Calculated properties

1. LaFeAl2O6 (No. 121): PBEsol (remark: not the ground state) orientationally averaged effective hole mass (harmonic average) 0.898 m_e, largest atomic spin magnetic moment 3.704 μ_B
2. CuBiPCl (P3m1): PBE+D3(BJ) crystallographic density D_x 5.586 g/cm3, mean nearest-neighbor separation 2.345 Å, a 3.791 Å, c lattice constant 8.094 Å, average first-shell bond length around the P site 2.173 Å
3. MgSnO2 (No. 99): LDA m_e* 0.57 m_e
4. YCo6Ge6 (No. 191): PBEsol enthalpy of formation -0.33 eV per atom
5. wurtzite cadmium telluride (No. 186), under biaxial strain of +0.8% in the (0001) plane: SevenNet-l3i5+D3(BJ) (machine-learned potential) volume per atom 35.1 A^3/atom; vs lab value: unstrained CdTe (F-43m): volume 34.01 Å³/atom (diffraction)
6. MgZnF4 (No. 65), uniaxial strain ∥ [010]: +0.8%: PBE volume per atom 12.0 A^3/atom
7. TiTaSiGe (Pmmm), -1% uniaxial strain along [100]: AM05 density of states within about 0.2 eV of the Fermi energy 0.478 states/eV per atom
8. wurtzite gallium(III) arsenide, under biaxial strain of -1.5% in the (0001) plane: PET-OMAD-S (machine-learned potential) strain energy 4.941 meV atom⁻¹, mean in-plane normal stress in the tension-positive convention -2.381 GPa
9. PbAl2HfO6 (No. 155): MACE-MPA-0+D3(BJ) (machine-learned potential) volume per atom 10.6 A^3/atom
10. Heusler MnNi2Sb (No. 225): PET-OMat-S (machine-learned potential) volume per atom 13.8 A^3/atom; vs lab value: volume 13.50 Å³/atom (diffraction)
11. RuCo4Si10 (No. 71), under biaxial strain of +0.75% in the (001) plane: r²SCAN density of states within about 0.4 eV of the Fermi energy 0.389 states/eV per atom
12. Sn2Si6C7Ge (No. 156): PET-MAD-S 1.6 (machine-learned potential) volume per atom 12.8 A^3/atom
13. W2NbGeSi5 (No. 107): rSCAN density of states within about 0.2 eV of the Fermi energy 0.201 states/eV per atom
14. Lu2ScAlO6 (No. 87), 8 GPa: r²SCAN (remark: doubtful) orientationally averaged effective hole mass (harmonic average) 1.336 m_e
15. Ge3Si (R3m): r²SCAN calculated minimum vertical band gap 0.680 eV
16. InGaTe2 (I222), +2% biaxial strain in the (010) plane, other dimensions held: PBEsol calculated energy gap 0.00 eV
17. Hf3Si5C4Ge4 (No. 156), 5 GPa: optB88-vdW density of states within about 0.4 eV of the Fermi energy 0.215 states/eV per atom
18. silver chromite (No. 12): HSE06 largest atomic spin magnetic moment 2.470 μ_B
19. Ba2AsVO6 (No. 6), lattice parameters set to Ba2SbVO6 values: PBEsol mean nearest-neighbor separation 1.920 Å, mean As-site bond distance (CN = 4) 1.930 Å
20. Co3NiCu2 (Cm), +2% uniaxial strain along [010]: EAM (force field) strain energy 2.236 meV atom⁻¹, uniaxial stress σ (positive in tension) 2.987 GPa
21. MgCaZnO3 (No. 156): MACE-MPA-0 (machine-learned potential) bulk modulus B 91 GPa
22. FeCo2NiB2 (No. 8): PET-OMat-S (machine-learned potential) volume per atom 8.8 A^3/atom
23. KCuH3 (No. 140), uniaxial strain ∥ [110]: +2.4%: WC (remark: doubtful: it relaxed to a cell whose proportions differ from the given one's by over 8%) strain energy -2.249 meV atom⁻¹, uniaxial stress σ (positive in tension) 0.085 GPa
24. ZnSc2PbO6 (No. 187): LDA (remark: doubtful) density of states within about 0.2 eV of the Fermi energy 0.115 states/eV per atom
25. In3GaTe2Se2 (No. 156), under biaxial strain of +0.5% in the (0001) plane: PBE+D3(BJ) volume per atom 30.8 A^3/atom
26. niobium monohydride (No. 139), under biaxial strain of -0.75% in the (001) plane: PBEsol lowest q = 0 optical phonon frequency ν_opt (minus sign if imaginary) 341.5 cm-1
27. Si2GeSn (No. 160), under uniaxial strain of -1.5% in the [11-20] direction, other dimensions fixed: GFN1-xTB (tight binding) strain energy 2.174 meV atom⁻¹, uniaxial stress σ (positive in tension) -1.820 GPa
28. orthorhombic iron disulphide, under uniaxial strain of +1.6% in the [001] direction, other dimensions fixed: PET-OMat-S (machine-learned potential) strain energy 3.127 meV atom⁻¹, uniaxial stress σ (positive in tension) 4.728 GPa
29. tetragonal lanthanum oxyfluoride, under uniaxial strain of -3.6% in the [110] direction, other dimensions fixed: PBEsol strain energy 15.27 meV atom⁻¹, uniaxial stress σ (positive in tension) -8.364 GPa
30. BaSrZrSnO6 (No. 216), under biaxial strain of +1.2% in the (001) plane: LDA calculated energy gap 4.07 eV
31. SnSi4C5 (No. 156), (0001) biaxial strain, ε_∥ = +1.6%, ε_⊥ = 0: GW (G₀W₀@PBE) calculated energy gap 1.44 eV
32. B2 cobalt monosilicide: PET-OMat-S (machine-learned potential) (remark: without LO-TO splitting) highest optical phonon frequency at Γ 265 cm-1; vs lab value: CoSi (P213): highest zone-centre phonon 420 cm⁻¹ (single crystal, infrared reflectivity)